- ThIr3Si2 [P6/mmm, no. 191]: r²SCAN+rVV10 calculated band gap 0.00 eV
- RbTlMg2F6 [Fm-3m]: QSGW calculated band gap 10.17 eV
- NaY2GaSe4 [C2/m, no. 12]: r²SCAN+rVV10 calculated band gap 1.48 eV
- PbThTe3 [Pnma]: HSE calculated band gap 1.18 eV
- RbScTe2 [R-3m, no. 166], start: r²SCAN: GW (G0W0 from r²SCAN) calculated band gap 2.16 eV
- RaBeSe2 [C2/c]: HSE calculated band gap 3.19 eV
- Tl2TaOF5 [Cm]: HSE calculated band gap 5.33 eV
- RaAcI5 [P21/m, no. 11]: HSE calculated band gap 3.45 eV
- Cs2AgSbCl6 [R-3m, no. 166]: HSE calculated band gap 2.80 eV
- Fe3GeTe2 [P63/mmc, no. 194]: HSE calculated band gap 0.00 eV
- calcite-type ScBO3 [R-3c]: GW (G0W0 from r²SCAN) calculated band gap 7.61 eV
- BaCu4S3 [P4/mmm, no. 123]: HSE calculated band gap 1.04 eV
- CaBiO2Br [I4mm, no. 107]: DD-r²SCANH with spin-orbit coupling calculated band gap 3.85 eV
- Na2O2 [P63/mmc, no. 194]: HSE calculated band gap 3.89 eV
- TaRuAs [Pnma, no. 62]: GGA-PBEsol calculated band gap 0.00 eV
- Ac2TeS2 [P-3m1, no. 164]: HSE calculated band gap 3.10 eV
- chalcostibite-type CuSbSe2: HSE calculated band gap 0.88 eV; vs experiment: band gap 1.09 eV
- BaMg2Pb2 [I4/mmm, no. 139]: r²SCAN calculated band gap 0.00 eV
- CsCl-type HfRu: r²SCAN calculated band gap 0.00 eV
- CaPbHg3Cl12 [C2]: HSE06+D3 calculated band gap 2.51 eV
- BiHgO2Cl [R-3m, no. 166]: r²SCAN+rVV10 calculated band gap 2.28 eV
- HfO(TeO3) [P21/c, no. 14]: HSE calculated band gap 5.01 eV
- CsYZn2Se4 [C2/m]: HSE calculated band gap 3.14 eV
- Pt11Bi [C2/m, no. 12]: r²SCAN+rVV10 calculated band gap 0.00 eV
- LiZnVO4 [P4122]: HSE calculated band gap 4.30 eV
- CsGdO2 [R-3m, no. 166]: r²SCAN calculated band gap 2.94 eV
- ferroelectric LiTaO3 [R3c]: HSE calculated band gap 5.46 eV; vs experiment: band gap 4.7 eV
- TlCuBeSe2 [Cmme, no. 67]: HSE calculated band gap 1.58 eV
- beta-AgVO3 [Cm, no. 8]: HSE calculated band gap 2.74 eV
- K2HgCl2F2 [I4/mmm, no. 139]: evGW0 calculated band gap 4.78 eV
- high-temperature monoclinic BiPO4: G0W0 with spin-orbit coupling calculated band gap 5.59 eV; vs experiment: optical gap 4.2 eV (from a Tauc plot for an indirect gap, at an unstated temperature, by diffuse reflectance, on a powder)
- lanarkite-type Pb2MoO5: HSE calculated band gap 3.78 eV; vs experiment: band gap 4.25 eV (single crystal, optical absorption edge)